Computed values

When Co2VGa [Fm-3m] is calculated with rVV10, the formation enthalpy is -0.3 eV per atom. In experiments on Co2VGa (Fm-3m), the formation enthalpy is -113.6 kJ/mol (powder, 298 K, high-temperature direct synthesis calorimetry).
We ran HISS on B2 CsI (at the r2SCAN+rVV10 geometry) and found that its theoretical minimum direct energy gap is 5.44 eV. Measurements on it find a band gap of 6.2 eV.
When Heusler Pd$_{2}$ZrIn is calculated with r2SCAN+D3, the atomic volume is 18 Å³/atom.
When tetragonal CuAlTe$_{2}$ [I$\bar{4}$2d] is calculated with LAK, the atomic volume is 29 Å³/atom.
When BaMgF4 [Cmc21] is calculated with r2SCANh (remark: of the electrons alone, at long wavelengths), the refractive index is 1.48 and the birefringence Δn is 0.0273. Experiment gives BaMgF4 (Cmc21) a refractive index of 1.4674 (single crystal, greatest principal value).
We ran PBE+U on dwornikite (NiSO$_{4}$·H$_{2}$O) and found that its elastic stiffness constant C$_{33}$ is 86.0 GPa, its elastic stiffness constant C$_{44}$ is 31.7 GPa and its elastic stiffness constant C$_{66}$ is 32.0 GPa.
When BaV2O6·H2O [P212121] is calculated with r2SCAN+D3, the atomic volume is 13 Å³/atom.
When trigonal Cs$_{2}$HfF$_{6}$ [P$\bar{3}$m1] is calculated with GGA-PBE, the theoretical band gap E$_{g}$ is 7.2 eV.
We ran PBE+D3 on cubic ScPd [Pm$\bar{3}$m] and found that its formation enthalpy is -0.9 eV per atom. In experiments on it, the formation enthalpy is -178.6 kJ/mol (powder, direct synthesis calorimetry).
When orthorhombic Ba$_{2}$BiInS$_{5}$ [Cmc2$_{1}$] is calculated with AM05, the atomic volume is 27 Å³/atom. In experiments on Ba2BiInS5 (Cmc21), the volume is 27.36 Å³/atom (293 K, diffraction).
When monoclinic BeAl$_{6}$O$_{10}$ [P2$_{1}$/c] is calculated with HSE, the formation enthalpy is -3.1 eV per atom. In experiments on BeAl6O10 (phase not stated), the formation enthalpy is -5624 kJ/mol (298 K).
We ran r2SCAN+D4 on BaHo2CuO5 [Pnma] and found that its formation enthalpy is -3.1 eV per atom.
We ran GGA-PBE on rhombohedral CsGeI$_{3}$ and found that its atomic volume is 46 Å³/atom. Experiment gives it a volume of 42.79 Å³/atom (293 K, diffraction).
When hcp Tb [P63/mmc] is calculated with vdW-DF-cx, the lattice constant a is 3.553 Å and the cell length c is 5.575 Å. Experimentally, it has a = 3.6, c = 5.7 Å (cph).
When vacancy-ordered double perovskite Rb$_{2}$SnBr$_{6}$ [Fm$\bar{3}$m] (at the r2SCAN+rVV10 geometry) is calculated with r2SCAN0, the theoretical band gap E$_{g}$ is 3.2 eV.
When wittichenite BiCu$_{3}$S$_{3}$ is calculated with revPBE, the atomic volume is 21 Å³/atom. When BiCu3S3 (P212121) is measured, the volume is 19.26 Å³/atom (diffraction).